Computed values

| Crystal | Space group | System | Method | Remark | Result | observed |
|---|---|---|---|---|---|---|
| SnSiO4 | Pmn21 | (100) surface, 5.9 Å film | DFT-LDA | - | ionization potential 7.97 eV | - |
| C14 HfAl2 | - | - | MACE-MPA-0 (machine-learned potential) | - | formation energy -0.45 eV per atom | - |
| lithium hafnate | No. 12 | Nb replacing Hf, doped with 25% niobium | vdW-DF | doubtful | net spin moment of the cell 1 μB; largest spin moment on one atom 0.711 μB | - |
| PbSnI6 | No. 146 | sheet, 1 layer thick | r²SCAN | - | electron affinity 5.33 eV | - |
| Sb2STe2 | No. 12 | (010) surface, 6.2 Å thick layer | PET-MAD-S 1.6+D3(BJ) (machine-learned potential) | - | surface energy 0.49 J/m² | - |
| NbVN2 | No. 156 | (11-20) surface, 7.7 Å thick layer | GGA-PBEsol | - | density of states within about 0.2 eV of the Fermi level 0.608 states/eV per atom | - |
| CoAl3 | P4/mmm | Au substituting for Co, 1 in 8 | DFT-LDA | - | density of states within about 0.4 eV of the Fermi level 0.474 states/eV per atom | - |
| In4AlAs5 | No. 8 | - | HSE | - | computed widest gap near the Fermi level 0.930 eV; computed gap between filled and empty levels 0.930 eV | - |
| InGa5As6 | No. 8 | Fe replacing Ga (site 4 of 5), doped with 20% iron | GGA-PBE | - | lattice constant a 21.01 Å; lattice constant b 4.090 Å; lattice constant c 6.764 Å; mean distance from the doped site to its 4 nearest neighbours 2.396 Å; change in volume per atom -1.902 % | - |
| 2H-vanadium disulfide | No. 194 | - | PBE+D3(BJ) | - | formation energy -0.99 eV per atom | - |
| AlBNSb | P3m1 | - | r²SCAN | - | lattice constant a 3.411 Å; lattice constant c 5.764 Å; density 4.960 g/cm³; mean distance to the nearest neighbour 1.857 Å; shortest distance between two atoms 1.596 Å | - |
| Ruddlesden-Popper barium orthoplumbate | - | - | GGA-PBE | - | computed band gap 1.34 eV | band gap 1.45 eV (powder, diffuse reflectance) |